Calculated properties

compound	symmetry	system	functional	remark	result	observed
Cs3Mn2O6V	No. 2	-	r2SCAN	-	net magnetization 0.5 μB per atom	-
O6Si2Sn	No. 21	P = 7.5 GPa	r2SCAN	doubtful	harmonic mean of the directional hole effective masses 1.647 m0	-
Co3NiSi4	No. 146	under uniaxial strain of +3% in the [1-100] direction, other dimensions fixed	PBE	-	mean nearest-neighbour (NN) spacing 2.340 angstrom; minimum first-shell coordination distance d_min of Si 2.326 angstrom; first-shell Si bond distance (max.) 2.837 angstrom	-
Ge3Si5	P3m1	-1.5% biaxial strain in the (0001) plane	HSE06	-	computed minimum direct band gap 1.538 eV	-
GeHfO4	No. 115	-	WC	doubtful	harmonic mean of the directional hole effective masses 1.654 m0	-
CdTe4Zn3	No. 38	+2.4% uniaxial deformation along [001]	AM05	-	strain energy per atom 2.080 meV/atom; uniaxial stress (tension positive) 0.969 GPa	-
S3SeSn2	No. 156	biaxially strained by -3.6% in the (0001) plane	PBEsol+D3	doubtful: the gap is so narrow that the bands may be inverted	average electron effective mass 0.30 m0	-
Mo3ReS4Se4	No. 6	-	TPSS	-	density of electronic states g(E) within roughly 0.4 eV on either side of the Fermi level 0.241 states/eV per atom	-
Pt2S6V	-	two-dimensional structure	vdW-DF-cx	-	net magnetization 0.1 μB per atom	-
F12K3RbV2	No. 115	-	PBE+U	-	computed gap between occupied and unoccupied bands at the sampled k-points (may overestimate the band gap, reported as 0 below 0.1 eV) 2.09 eV	-
Sr2SiCO6	R32	-	PBE	-	wavenumber of the lowest-lying optical phonon at the Brillouin zone centre (negative if imaginary) 81.74 cm-1	-
CdCu2O4Sn	No. 164	P = 20 GPa	r2SCAN	-	electronic density of states at the Fermi level N(E_F) 0.253 states/eV per atom; spin polarization near E_F -71.90 %; highest spin magnetic moment among all atomic sites 0.166 μB	-
GeHfO8Sn2	No. 35	-	SevenNet-0 (machine-learned potential)	-	volume 12 Å³ per atom	-
BiBrSe	No. 62	-	rVV10	without LO-TO splitting	highest-frequency Γ mode without LO–TO splitting 175 cm-1	BiBrSe (Pnma): highest zone-centre phonon = 180 cm⁻¹ (film, Raman)
Al2GaNP2	P3m1	at 4.5 GPa	PET-OMAD-S+D3(BJ) (machine-learned potential)	-	wavenumber of the lowest-lying optical phonon at the Brillouin zone centre (negative if imaginary) 69.76 cm-1	-
Ti4PdPt3Sn4	P-43m	-	PBEsol	-	computed minimum direct band gap 0.755 eV	-
AlBNP	P-6m2	-	PBE+D3	-	E_f -0.5 eV atom⁻¹	-
FeNi	No. 187	-	r²SCAN+rVV10	-	net magnetization 1.7 μB per atom	Fe0.5Ni0.5 (alloy, Fm-3m): saturation moment per atom = 1.65 μB (magnetisation)
Pb5Se2Te3	No. 12	biaxially strained by -1% in the (001) plane	PBEsol	-	first-shell Te bond distance (max.) 3.244 angstrom; out-of-plane strain normal to (001) 0.628 %	-
Hf3O8Zr	No. 111	biaxially strained by -3.6% in the (001) plane	PBEsol	-	computed minimum direct band gap 4.505 eV	-
NaNbS2	No. 194	-	PBEsol	-	harmonic mean of the directional hole effective masses 0.648 m0	-
Fe2Ni4PdPt	No. 47	biaxially strained by +2% in the (001) plane, cell otherwise fixed	PBEsol	-	mean nearest-neighbour (NN) spacing 2.582 angstrom; minimum first-shell coordination distance d_min of Fe 2.581 angstrom; first-shell Fe bond distance (max.) 2.610 angstrom	-
Al3As2P	No. 36	+1.5% uniaxial deformation along [010]	PBEsol	-	volume 22 Å³ per atom	-
C2Hf2N3Nb3	No. 12	-	PET-OMat-S (machine-learned potential)	without LO-TO splitting	highest-frequency Γ mode without LO–TO splitting 621 cm-1	-